Computed values

formula  symmetry  measured  theory  remark  result
Mg5Ag  P-62m, #189  -  r2SCAN meta-GGA  -  theoretical energy gap 0.00 eV
Sc3FeC4  Immm, #71  volume = 11.16 Å³/atom (293 K, diffraction)  r2SCAN meta-GGA  -  average volume per atom 11.2 Å3/atom
RbZn4GaAs4  I-4m2, #119  -  HSE06 hybrid DFT  -  theoretical minimum direct band gap 0.66 eV
Cs2RbLaF6  Fm-3m  -  DFT (PBE)  -  average volume per atom 25.7 Å3/atom
LaVS3  Pnma, #62  -  r2SCAN+rVV10  -  average volume per atom 19.7 Å3/atom
CaY3Se3  Pm-3m, #221  -  r2SCAN meta-GGA  -  average volume per atom 26.8 Å3/atom
Ca3Y2Mn4O11  P1, #1  -  r2SCAN+U  -  average volume per atom 13.7 Å3/atom
VCoB8  P21212  -  DFT (PBE)  -  heat of formation -0.20 eV/atom
Fe3Co4Ge  P4/mmm, #123  -  r2SCAN meta-GGA  -  average volume per atom 11.6 Å3/atom
RhPtAg2Zn4  P4/mmm, #123  -  r2SCAN+rVV10  -  magnetic moment per atom 0.00 Bohr magnetons per atom
HoHgCd  Immm, #71  -  r2SCAN meta-GGA  4f moments left out; the magnetic order is undecided  maximum local moment m_max 0.08 μ_B; magnetisation μ_0M 0.02 T; absolute spin polarisation at the Fermi level 14 %; energy by which FM order is favored over the best competing order 1 meV per magnetic atom
K4(B3H8)2(B12H12)  C2/m, #12  -  r2SCAN meta-GGA  -  heat of formation -0.32 eV/atom